## KI (Pm-3m)
SCAN results
hole effective mass (harmonic mean over directions): 0.829 mₑ

## KCaF3 fluoroperovskite (Pm-3m, No. 221)
DFT-PBEsol results
remark: doubtful
hole effective mass (harmonic mean over directions): 3.597 mₑ

## wurtzite ZnO (P6_3mc, No. 186)
DFT-PBEsol results
hole effective mass (harmonic mean over directions): 0.391 mₑ
measured: hole mass 0.59 m_e (overall value)

## ordered Ga0.5Al0.5N (R3m, No. 160)
rSCAN results
hole effective mass (harmonic mean over directions): 0.523 mₑ

## vacancy-ordered double perovskite Rb2SnCl6
DFT-r2SCAN results
remark: doubtful
hole effective mass (harmonic mean over directions): 1.562 mₑ

## Ge4 Si1 Sn1 (I-4m2, No. 119)
LAK results
hole effective mass (harmonic mean over directions): 0.088 mₑ

## Ag1 O2 Sc1 (P6_3/mmc, No. 194)
DFT-r2SCAN results
hole effective mass (harmonic mean over directions): 1.599 mₑ

## Cl1 F3 Li4 (Pm-3m, No. 221)
DFT (LDA) results
hole effective mass (harmonic mean over directions): 1.117 mₑ

## defect chalcopyrite ZnGa2S4
PBE+D4 results
hole effective mass (harmonic mean over directions): 0.448 mₑ

## fluorite-type BaF2, at 5 GPa
PBEsol+D3(BJ) results
remark: doubtful
hole effective mass (harmonic mean over directions): 2.984 mₑ

## GaAlO3 (R3m), -0.5% biaxial strain in the (0001) plane
DFT (LDA) results
remark: doubtful: it relaxed to a cell whose proportions differ from the given one's by over 8%
hole effective mass (harmonic mean over directions): 0.771 mₑ
E(ε) − E(0): 0.954 meV/atom
average in-plane stress (σxx + σyy)/2 (tensile > 0): -2.684 GPa

## ordered Sc0.5Ga0.5N (P3m1, No. 156), +2% biaxial strain in the (0001) plane
DFT-PBE results
hole effective mass (harmonic mean over directions): 1.163 mₑ
E(ε) − E(0): 6.995 meV/atom
average in-plane stress (σxx + σyy)/2 (tensile > 0): 4.199 GPa

## fluorite-type HgF2
DFT-PBE results
hole effective mass (harmonic mean over directions): 2.863 mₑ

## ferroelectric LiNbO3 (R3c), at 16 GPa
AM05 results
remark: doubtful
hole effective mass (harmonic mean over directions): 1.549 mₑ

## rutile SnO2, +0.75% biaxial strain in the (001) plane
mBJ results
hole effective mass (harmonic mean over directions): 1.727 mₑ

## TiSiC2 (R3m)
DFT-PBEsol results
hole effective mass (harmonic mean over directions): 1.372 mₑ
isotropic shear modulus μ (Hill approximation): 67.74 GPa
Young's modulus (Voigt–Reuss–Hill average): 181.7 GPa
elastic stiffness constant C11: 353.5 GPa
elastic stiffness constant C12: 112.8 GPa

## O1 S1 Sn1 (P2_13, No. 198)
DFT-PBEsol results
remark: doubtful: the gap is so narrow that the bands may be inverted
hole effective mass (harmonic mean over directions): 1.295 mₑ

## ordered In0.5Al0.5N (R-3m, No. 166), +3.38% shear strain between [1-100] and [0001]
LDA (VWN) results
remark: doubtful
hole effective mass (harmonic mean over directions): 0.682 mₑ

## Al1 N4 Sc1 Y2 (Cmmm, No. 65)
DFT-PBEsol results
hole effective mass (harmonic mean over directions): 0.304 mₑ
isotropic shear modulus μ (Hill approximation): 120.3 GPa
Young's modulus (Voigt–Reuss–Hill average): 294.8 GPa
ν (Hill average): 0.226
longitudinal sound speed in the polycrystalline material: 8.145 km s⁻¹

## C2 Hf1 Si1 (R3m, No. 160)
DFT (LDA) results
remark: doubtful
hole effective mass (harmonic mean over directions): 1.234 mₑ

## PbCdSe2 (R-3m)
DFT-PBE results
hole effective mass (harmonic mean over directions): 0.454 mₑ
isotropic shear modulus μ (Hill approximation): 21.34 GPa
Young's modulus (Voigt–Reuss–Hill average): 56.52 GPa
elastic stiffness constant C11: 80.74 GPa
elastic stiffness constant C12: 40.72 GPa
elastic stiffness constant C13: 40.32 GPa

## ScAlN2 (R-3m)
GLLB-SC results
hole effective mass (harmonic mean over directions): 0.561 mₑ

## Na3As-type Na3Sb
rSCAN results
hole effective mass (harmonic mean over directions): 0.312 mₑ

## ordered Ge0.5Si0.5C (P-4m2, No. 115), -1% uniaxial strain along [001]
vdW-DF-cx results
hole effective mass (harmonic mean over directions): 0.409 mₑ
E(ε) − E(0): 0.969 meV/atom
uniaxial tensile stress (negative in compression): -2.698 GPa

## Ba1 O1 (Fm-3m, No. 225), on the lattice of SrO
DFT-PBE results
hole effective mass (harmonic mean over directions): 0.784 mₑ

## As1 Li3 (Fm-3m, No. 225), on the lattice of Li3Sb
DFT-PBEsol results
hole effective mass (harmonic mean over directions): 0.356 mₑ

## Cu2 O1 (Pn-3m, No. 224)
rev-vdW-DF2 results
hole effective mass (harmonic mean over directions): 0.400 mₑ
measured: hole mass 0.58 m_e (cyclotron resonance)

## wurtzite ZnS (P6_3mc, No. 186), -2% biaxial strain in the (0001) plane
DFT-PBEsol results
hole effective mass (harmonic mean over directions): 0.428 mₑ
isotropic shear modulus μ (Hill approximation): 33.94 GPa
Young's modulus (Voigt–Reuss–Hill average): 90.24 GPa
elastic stiffness constant C11: 136.3 GPa
elastic stiffness constant C12: 69.99 GPa
measured: unstrained ZnS (P63mc): hole mass 1.4 m_e (along c, top), shear modulus 33.3 GPa (single crystal), Young's modulus 87.3 GPa (single crystal), C11 122 GPa (single crystal, ultrasonic), C12 66.3 GPa

## F1 H1 K2 (P4/mmm, No. 123)
PBEsol+D3 results
hole effective mass (harmonic mean over directions): 1.134 mₑ
mixing energy relative to KF and KH in the Fm-3m structure: 7.459 meV/atom

## 3C-SiC (F-43m, No. 216)
revPBE+D3(BJ) results
hole effective mass (harmonic mean over directions): 0.502 mₑ
measured: hole mass 0.45 m_e (3C)

## Al1 B1 P1 Sb1 (P3m1, No. 156), at 6 GPa
DFT-PBEsol results
hole effective mass (harmonic mean over directions): 0.297 mₑ

## cubic InP (F-43m, No. 216)
LAK results
hole effective mass (harmonic mean over directions): 0.206 mₑ
measured: hole mass 0.56 m_e (300 K)